Computed values

[SevenNet-l3i5 (machine-learned potential)] Ni₄P₂SbAsS₄ in P1, #1: V/N = 15.3 Å³/atom
[PBEsol] Ti₂GeO₆ in C2, #5: average electron effective mass = 1.79 m0
[PET-MAD-S 1.6 (machine-learned potential)] ordered LaPt₂Ga₁.₅Al₁.₅ in P6/mmm, #191: c44 = 46.10 GPa, frequency of the highest optical mode at Γ in the computed cell = 399.2 1/cm
[LDA] Hf₂Si₂PI in P4mm, #99: electronic density of states near the Fermi level (within about 0.4 eV) = 0.259 states/eV per atom
[HSE06@PBE] Cs2AgInCl6 double perovskite in Fm-3m, neutral Ag-on-Cs antisite, 30-atom cell: calculated largest spacing between adjacent energy levels near the Fermi level = 2.320 eV, calculated occupied-unoccupied gap = 2.320 eV
[PBEsol] (110) BN surface in F-43m, #216, t_film = 3.8 Å: avg. NN distance rNN = 1.482 Å, geometric slab thickness excluding atomic radii = 2.608 Å, minimum interatomic distance = 1.452 Å
[PBEsol] CsRbH2 in R-3m, (11-20) surface, 4.3 Å film: ionization potential (IP) = 3.16 eV
[HSE06@PBE] (11-20) ordered Si₀.₂₅Ge₀.₇₅ surface in R3m, #160, 4.0 Å thick hydrogen-passivated film: calculated band gap = 2.65 eV
[LDA] trigonal SbI₃, sheet, 2L: ionization potential (IP) = 6.21 eV
[PBE+D3(BJ)] ordered W₀.₅Mo₀.₅SSe in Cm, #8, sheet, 3L: hole effective mass (harmonic mean over directions) = 0.870 m0
[PBE0@PBE] α-PtO₂ in P6₃mc, #186, sheet, 5L (remark: doubtful): ionization potential (IP) = 8.45 eV
[r2SCAN] ordered W₀.₅Mo₀.₅Se₂, P_{Se} (next to 2 Mo and 1 W) in a sheet, on 1 of 24 sublattice sites (remark: doubtful): WF = 5.55 eV
[r2SCAN] Y2ZnS4 in Fd-3m, neutral S vacancy, 28-atom cell: largest displacement magnitude among host-lattice atoms = 1.189 Å
[PBEsol] Ca₂NbTiO₆ in P4/mmm, #123: V/N = 12.0 Å³/atom
[HSE06@PBE] rock-salt BaSe in Fm-3m: calculated band gap = 2.79 eV; vs lab value: band gap 3.42 eV (NaCl structure, 2 K, indirect, X-Gamma)
[rigid-ion Morse (force field)] (010) Mg₂ZnO₃ surface in C2/m, #12, t_film = 4.5 Å: surface energy γ = 2.03 J/m2
[PBE] ordered Sn₀.₂₅Si₀.₇₅ in P-4m2, #115: mass density = 3.530 g cm⁻³, avg. NN distance rNN = 2.454 Å, average distance d_avg from Si to the 4 nearest atoms = 2.468 Å, average distance d_avg from Sn to the 4 nearest atoms = 2.582 Å
[PET-MAD-S 1.6 (machine-learned potential)] GaAl₂AsSb₂ in Imm2, #44: Debye characteristic temperature from elastic data = 290.5 K
[PBE] CoCuAl₃ in P3m1, #156, Au_{Cu}, on 1 of 6 sublattice sites (remark: doubtful: it includes the strain energy of another functional's geometry): energy of substitution = -0.16 eV
[PBEsol] InGaTe₅ in I-4, #82: V/N = 31.5 Å³/atom
[r²SCAN+D3(BJ)-ATM] cassiterite (SnO₂), N_{O}, on 1 of 32 sublattice sites: energy of substitution = 4.58 eV
[SCAN] ordered Ge₀.₆₂₅Si₀.₃₇₅ in Cm, #8, neutral Si_{Ge} (site 4 of 10), 32-site supercell: calculated largest spacing between adjacent energy levels near the Fermi level = 0.262 eV, calculated occupied-unoccupied gap = 0.262 eV
[PBEsol] ordered Cd₀.₅Mg₀.₂₅Hg₀.₂₅S₀.₅Se₀.₅ in Pm, #6: formation energy referenced to the P3m1 phases of CdMgSSe and CdHgSSe = 1.916 meV/atom
[r²SCAN+rVV10] VW₃Si₈ in Immm, #71: electronic density of states near the Fermi level (within about 0.4 eV) = 0.237 states/eV per atom
[HSE06@PBE] AlN in F-43m, (110) surface, 9.3 Å film: calculated minimum vertical band gap = 4.206 eV; vs lab value: AlN (F-43m): smallest direct gap 5.93 eV (film, spectroscopic ellipsometry)
[LDA] BaIr₂P₂ in I4/mmm, #139, neutral Ir_{P}, 25-site supercell: electronic density of states near the Fermi level (within about 0.4 eV) = 0.335 states/eV per atom
[PBE] rock-salt TiN in Fm-3m, neutral O interstitial, 32-atom cell (remark: doubtful: the k-mesh, or the interpolation on it, may be too coarse): electronic density of states near the Fermi level (within about 0.4 eV) = 0.412 states/eV per atom
[PBEsol] Li₂FeCl₄ in Cmmm, #65 (remark: doubtful): electronic density of states near the Fermi level (within about 0.4 eV) = 0.421 states/eV per atom, spin polarisation of the electronic states near the Fermi level = -99.98 %
[PBE0@PBE] beta-Si3N4 in P63/m, (0001) surface, 4.4 Å film: ionization potential (IP) = 7.13 eV
[rigid-ion Morse (force field)] ordered Ba₀.₅Sr₀.₅O in P4/mmm, #123: frequency of the highest optical mode at Γ in the computed cell = 422.7 1/cm
[MACE-MPA-0 (machine-learned potential)] Sr₂Pt₂Cd in Immm, #71: V/N = 25.5 Å³/atom; vs lab value: volume 24.86 Å³/atom (293 K, diffraction)
[PBEsol] AuCdSn₂ in P-3m1, #164, neutral Hᵢ, vs. pure elements, 36 atoms/cell: energy of formation = 0.62 eV